PBE run on Mn6AlGaC2 (Fm-3m, No. 225), under uniaxial strain of -1.6% in the [111] direction (remark: doubtful) finished: density of states within about 0.2 eV of the Fermi level = 0.710 states/eV per atom
PBEsol run on CrCoNi2B4 (Pm), +1.5% biaxial strain in the (001) plane, other dimensions held finished: density of states within about 0.2 eV of the Fermi level = 0.457 states/eV per atom, energy relative to the unstrained cell = 7.412 meV/atom, mean in-plane stress, positive in tension = 9.786 GPa
PBEsol run on VMoGeSi3 (Amm2, No. 38) finished: density of states within about 0.2 eV of the Fermi level = 0.358 states/eV per atom
WC run on CoBr2, sheet, +2.4% uniaxial strain along a shortest lattice vector, other dimensions held finished: density of states within about 0.2 eV of the Fermi level = 1.514 states/eV per atom, spin polarisation near the Fermi level = -86.08 %, largest spin moment on one atom = 2.402 μB
rSCAN run on Ba2HfVO6 (P4/mmm, No. 123) finished: density of states within about 0.2 eV of the Fermi level = 0.205 states/eV per atom, spin polarisation near the Fermi level = 100 %, largest spin moment on one atom = 1.034 μB
PBEsol run on gamma′-Ni3Al (Pm-3m) finished: density of states within about 0.2 eV of the Fermi level = 0.900 states/eV per atom, mean Fermi velocity = 2.423 10⁵ m/s, spin polarisation near the Fermi level = -37.44 %, largest spin moment on one atom = 0.232 μB [experiment: ordered moment 0.075 μB (cubic Cu3Au type (L1_2), for Ni, magnetisation)]
RPBE run on Co (Fm-3m, No. 225) finished: density of states within about 0.2 eV of the Fermi level = 1.176 states/eV per atom, mean Fermi velocity = 3.826 10⁵ m/s, spin polarisation near the Fermi level = -76.12 %, largest spin moment on one atom = 1.686 μB [experiment: Co (cubic close-packed (fcc), nanocrystalline, Fm-3m): ordered moment 1.8 μB (film, 21.6 nm, for Co, 300 K, SQUID magnetometry)]
BLYP run on CoNi3Ge4 (R3, No. 146) finished: density of states within about 0.2 eV of the Fermi level = 0.554 states/eV per atom
PBEsol run on ZrWN2 (P-6m2, No. 187), under uniaxial strain of +1% in the [0001] direction finished: density of states within about 0.2 eV of the Fermi level = 0.195 states/eV per atom, mean Fermi velocity = 2.937 10⁵ m/s, energy relative to the unstrained cell = 1.335 meV/atom, uniaxial stress, positive in tension = 4.037 GPa
PBE run on WTiC2 (R-3m, No. 166) finished: density of states within about 0.2 eV of the Fermi level = 0.318 states/eV per atom, mean Fermi velocity = 5.915 10⁵ m/s
r2SCAN run on Re3B (Cmcm, No. 63), external pressure of 6 GPa finished: density of states within about 0.2 eV of the Fermi level = 0.525 states/eV per atom
revPBE run on LiCuPbN2 (P-4m2), at 8 GPa (remark: doubtful) finished: density of states within about 0.2 eV of the Fermi level = 0.120 states/eV per atom
PBE run on Pd6GeSi2 (P-6, No. 174), under uniaxial strain of +1% in the [0001] direction (remark: doubtful: the k-mesh, or the interpolation on it, may be too coarse) finished: density of states within about 0.2 eV of the Fermi level = 0.222 states/eV per atom
SCAN run on rock-salt HfN (Fm-3m), +3.6% biaxial strain in the (111) plane finished: density of states within about 0.2 eV of the Fermi level = 0.297 states/eV per atom, mean Fermi velocity = 10.94 10⁵ m/s
PBE run on Mo2CuAl (P4/mmm, No. 123) finished: density of states within about 0.2 eV of the Fermi level = 0.503 states/eV per atom, mean Fermi velocity = 5.508 10⁵ m/s, Drude plasma energy (mean over directions) = 5.872 eV, Drude plasma energy (in the basal plane) = 6.407 eV, Drude plasma energy (along c) = 4.620 eV, resistivity times mean free path, ρλ (mean over directions) = 9.491 10⁻¹⁶ Ω m²
PBE run on WMoN2 (P63/mmc), +0.75% biaxial strain in the (0001) plane finished: density of states within about 0.2 eV of the Fermi level = 0.369 states/eV per atom, energy relative to the unstrained cell = 2.614 meV/atom, mean in-plane stress, positive in tension = 5.177 GPa
PBEsol run on CuInTe2 (P4/mmm, No. 123) finished: density of states within about 0.2 eV of the Fermi level = 0.478 states/eV per atom, mean Fermi velocity = 7.343 10⁵ m/s, energy relative to the P3m1 structure = 136.3 meV/atom, shear modulus (Hill average) = 30.93 GPa, Young's modulus (Hill average) = 80.03 GPa [experiment: CuInTe2 (chalcopyrite, I-42d): Young's modulus 64 GPa (ultrasound)]
PBEsol run on Pt (Im-3m, No. 229) finished: density of states within about 0.2 eV of the Fermi level = 1.001 states/eV per atom, mean Fermi velocity = 6.576 10⁵ m/s
PBE run on CoPtIr2Si4 (Pm) finished: density of states within about 0.2 eV of the Fermi level = 0.269 states/eV per atom
PBEsol run on LaCdGa (P-6m2, No. 187) finished: density of states within about 0.2 eV of the Fermi level = 0.819 states/eV per atom, mean Fermi velocity = 3.794 10⁵ m/s
PBEsol run on B2 YZn (Pm-3m), +1% biaxial strain in the (111) plane finished: density of states within about 0.2 eV of the Fermi level = 1.154 states/eV per atom, mean Fermi velocity = 2.895 10⁵ m/s, energy relative to the unstrained cell = 1.704 meV/atom, mean in-plane stress, positive in tension = 1.383 GPa
optB86b-vdW run on CrFeAlSb (P2_1, No. 4), under uniaxial strain of +2% in the [001] direction (remark: doubtful: the average over energy may be far from the value at the Fermi level itself, and can even change the other way) finished: density of states within about 0.2 eV of the Fermi level = 0.672 states/eV per atom, spin polarisation near the Fermi level = -23.74 %
RPBE run on ordered Sn0.2Si0.8 (C2/m, No. 12), lattice parameters set to GeSi4 values finished: density of states within about 0.2 eV of the Fermi level = 0.069 states/eV per atom
LDA run on L12-ordered CoNi3 finished: density of states within about 0.2 eV of the Fermi level = 1.528 states/eV per atom, mean Fermi velocity = 2.332 10⁵ m/s, spin polarisation near the Fermi level = -78.09 %, largest spin moment on one atom = 1.644 μB [experiment: CoNi3 (alloy, Fm-3m): ordered moment 1.9 μB (for Co, neutron diffuse scattering)]
LDA run on TiMoS2Se2 (Pm), on the lattice of WMoS2Se2 finished: density of states within about 0.2 eV of the Fermi level = 0.659 states/eV per atom
PW91 run on CoPd2Si6 (I4/mmm, No. 139) finished: density of states within about 0.2 eV of the Fermi level = 0.232 states/eV per atom
PBEsol run on NbMoPt2 (Pm, No. 6), ε_biax = +1% in the (001) plane finished: density of states within about 0.2 eV of the Fermi level = 0.872 states/eV per atom, energy relative to the unstrained cell = 3.722 meV/atom, mean in-plane stress, positive in tension = 4.126 GPa
optB88-vdW run on Fe2IrNi5 (I4/mmm, No. 139), external pressure of 16 GPa finished: density of states within about 0.2 eV of the Fermi level = 0.918 states/eV per atom, spin polarisation near the Fermi level = -31.79 %, largest spin moment on one atom = 2.782 μB
PBEsol run on NbWIr6 (P-6m2), +1% uniaxial strain along [0001] finished: density of states within about 0.2 eV of the Fermi level = 0.458 states/eV per atom, energy relative to the unstrained cell = 2.622 meV/atom, uniaxial stress, positive in tension = 6.077 GPa
PBEsol run on TiVFe2 (P4/mmm, No. 123) finished: density of states within about 0.2 eV of the Fermi level = 0.941 states/eV per atom, mean Fermi velocity = 2.492 10⁵ m/s, spin polarisation near the Fermi level = 58.54 %, largest spin moment on one atom = 0.512 μB
r2SCAN+D3(BJ)-ATM run on VNCl (Cmmm, No. 65), external pressure of 4 GPa finished: density of states within about 0.2 eV of the Fermi level = 0.196 states/eV per atom, spin polarisation near the Fermi level = 47.06 %, largest spin moment on one atom = 0.954 μB
PBEsol run on ScZrH4 (R-3m, No. 166), lattice parameters set to ScTiH4 values finished: density of states within about 0.2 eV of the Fermi level = 0.216 states/eV per atom